trigonal ordered Cd<sub>0.75</sub>Zn<sub>0.25</sub>S<sub>0.75</sub>Se<sub>0.25</sub> in P3m1 | PBE | ΔH<sub>f</sub>: -0.63 eV per atom
double perovskite Ba<sub>2</sub>MnMoO<sub>6</sub> | LDA | DOS within ~0.2 eV of E<sub>F</sub>: 0.285 states/eV per atom | spin polarisation in the vicinity of the Fermi level: 19.86 % | largest local spin magnetic moment μ<sub>spin</sub>: 4.067 μB [observed: ordered moment 3.87 μB (for Mn, in a non-collinear model, at 1.5 K, by neutron diffraction, on a powder)]
TiSiO4 in P21 | B3LYP | theoretical smallest valence-to-conduction band gap at the same k-point: 6.050 eV
tetragonal Ba<sub>2</sub>TiSnO<sub>6</sub> in P4/mmm, -1.5% biaxial strain in the (001) plane | PBE | V/N: 13.6 Å³ per atom
hexagonal ordered W<sub>0.25</sub>Mo<sub>0.75</sub>S<sub>2</sub> in P-6m2, +1.5% uniaxial strain along [11-20], other dimensions held | PBE+D3(BJ) | theoretical bandgap: 0.78 eV
Hf3Ge in Pm-3n, on the lattice of Nb3Ge | PET-OMat-S (machine-learned potential) | VRH shear modulus G: 77.55 GPa | Hill Young's modulus E<sub>H</sub>: 205.7 GPa | second-order elastic constant C<sub>11</sub>: 356.8 GPa | second-order elastic constant C<sub>12</sub>: 117.1 GPa | second-order elastic constant C<sub>44</sub>: 57.52 GPa | ν<sub>VRH</sub>: 0.326
tetragonal Pb<sub>3</sub>Zr<sub>2</sub>O<sub>7</sub> in I4/mmm | PBE | orientationally averaged effective hole mass (harmonic average): 0.552 m_0
trigonal copper aluminum telluride in P3m1, at 6 GPa | MACE-MPA-0 (machine-learned potential) | V/N: 25.5 Å³ per atom
KLaTi2O6 in Amm2, +2% uniaxial strain along [100], other dimensions held | PBEsol | average nearest-neighbor distance: 2.092 Å | distance from potassium to the closest atom in its first coordination shell: 2.736 Å | longest K bond length in the first coordination shell: 2.921 Å
TaRuCoAl in P4mm | r2SCAN | DOS within ~0.2 eV of E<sub>F</sub>: 0.500 states/eV per atom | mean Fermi velocity ⟨v<sub>F</sub>⟩: 3.436 10⁵ m/s | VRH shear modulus G: 101.9 GPa | Hill Young's modulus E<sub>H</sub>: 265.5 GPa | second-order elastic constant C<sub>11</sub>: 343.1 GPa | second-order elastic constant C<sub>12</sub>: 187.9 GPa
cubic SrPbRu<sub>2</sub>O<sub>6</sub> in Fm-3m | PBEsol+U (remark: doubtful) | magnetic moment per atom: 0.35 μ_B/atom
ScYO3 in R3c | HSE06 | theoretical smallest valence-to-conduction band gap at the same k-point: 6.258 eV
BaSrTi2O6 in P4mm | r2SCAN | orientationally averaged effective hole mass (harmonic average): 1.196 m_0
tetragonal ordered Ba<sub>0.5</sub>Ca<sub>0.5</sub>ZrO<sub>3</sub> in P4/mmm | PBEsol | theoretical bandgap: 3.18 eV
PbRuO3 in R3m | PBE | DOS within ~0.2 eV of E<sub>F</sub>: 0.545 states/eV per atom | spin polarisation in the vicinity of the Fermi level: -10.69 % | largest local spin magnetic moment μ<sub>spin</sub>: 1.086 μB
body-centered tetragonal zinc(II) oxide | PBEsol+D3 | VRH shear modulus G: 28.39 GPa | Hill Young's modulus E<sub>H</sub>: 79.82 GPa | second-order elastic constant C<sub>11</sub>: 146.2 GPa | second-order elastic constant C<sub>12</sub>: 121.3 GPa | second-order elastic constant C<sub>13</sub>: 141.1 GPa [observed: ZnO (P63mc): Young's modulus 123 GPa (298 K, isotropic average from single-crystal elastic constants); ZnO (hexagonal, P63mc): shear modulus 45 GPa (polycrystal, 293 K)]
rhombohedral antimony tritelluride in R-3m, -1.5% biaxial strain in the (0001) plane, other dimensions held | CHGNet 0.3.0+D3(BJ) (machine-learned potential) | strain energy: 3.387 meV atom⁻¹ | average in-plane stress (tensile positive): -1.187 GPa
monoclinic Rh<sub>2</sub>NiCu in Cm, -0.75% uniaxial strain along [100] | PET-OMat-S (machine-learned potential) | strain energy: 0.407 meV atom⁻¹ | σ (uniaxial, tension positive): -1.304 GPa
anatase-type stannic oxide | RPBE | V/N: 14.4 Å³ per atom [observed: SnO2 (P42/mnm): volume 11.92 Å³/atom (diffraction)]
NiAs-type CrSb in P63/mmc | PET-OMat-S (machine-learned potential) | ΔH<sub>f</sub>: 0.11 eV per atom [observed: formation enthalpy -6 kJ/mol (give or take 0.028, at 298 K, by direct synthesis calorimetry)]
Ag3CuAl8 in C222, -1.6% biaxial strain in the (001) plane | PBE | theoretical bandgap: 0.00 eV
monoclinic Ni<sub>2</sub>InSb in P2<sub>1</sub> | PBE | unit cell dimension a: 5.164 Å | b-axis length: 5.065 Å | lattice parameter c: 5.301 Å | density: 8.546 g cm⁻³ | average nearest-neighbor distance: 2.595 Å | conventional unit-cell parameter β: 97.24 °
orthorhombic Mn<sub>2</sub>Fe<sub>2</sub>N in Cmmm, -2.25% uniaxial strain along [001] | PBEsol | longest Mn bond length in the first coordination shell: 1.928 Å | strain averaged over the two transverse directions: 0.494 %
fcc hafnium metal | r2SCAN | V/N: 22.6 Å³ per atom [observed: Hf (P63/mmc): volume 22.35 Å³/atom (diffraction)]
tetragonal Nb<sub>2</sub>Se<sub>5</sub> in I4/mmm, at 7.5 GPa | PBEsol | theoretical bandgap: 0.00 eV
ordered InSbSe<sub>0.5</sub>Te<sub>2.5</sub>, ultrathin sheet | PBE (remark: doubtful) | workfunction: 4.97 eV
berlinite (AlPO4) in P3121, +1.6% biaxial strain in the (0001) plane | PBEsol | unit cell dimension a: 5.067 Å | lattice parameter c: 11.00 Å | density: 2.485 g cm⁻³ | average nearest-neighbor distance: 1.570 Å | distance from aluminum to the closest atom in its first coordination shell: 1.744 Å | longest Al bond length in the first coordination shell: 1.748 Å [observed: unstrained AlPO4 (berlinite (trigonal), P3121): a = 4.943 Å; unstrained AlPO4 (berlinite, P3121): density 2.57 g/cm³]
GaAlAsSb in R3m | PET-MAD-S 1.6 (machine-learned potential) | lowest ω<sub>opt</sub>(Γ) (< 0 if imaginary): 59.57 cm⁻¹
Ir2Sb in Fm-3m | AM05 | second-order elastic constant C<sub>44</sub>: 63.43 GPa | ν<sub>VRH</sub>: 0.358 | longitudinal acoustic velocity (polycrystalline average): 4.473 km/s | v<sub>t</sub> (polycrystal): 2.101 km/s | Θ<sub>D</sub> (elastic): 269.2 K
tetragonal Sr<sub>2</sub>Ni<sub>2</sub>O<sub>5</sub> in P4/mmm | SevenNet-l3i5 (machine-learned potential) | bulk elastic modulus: 93 GPa
orthorhombic Ga<sub>2</sub>SiO<sub>5</sub> in Pnnm, +1% biaxial strain in the (010) plane | PBE (remark: doubtful) | orientationally averaged effective hole mass (harmonic average): 4.229 m_0
trigonal InBN<sub>2</sub> in P3m1 | revPBE | conduction-band effective mass: 0.16 m_0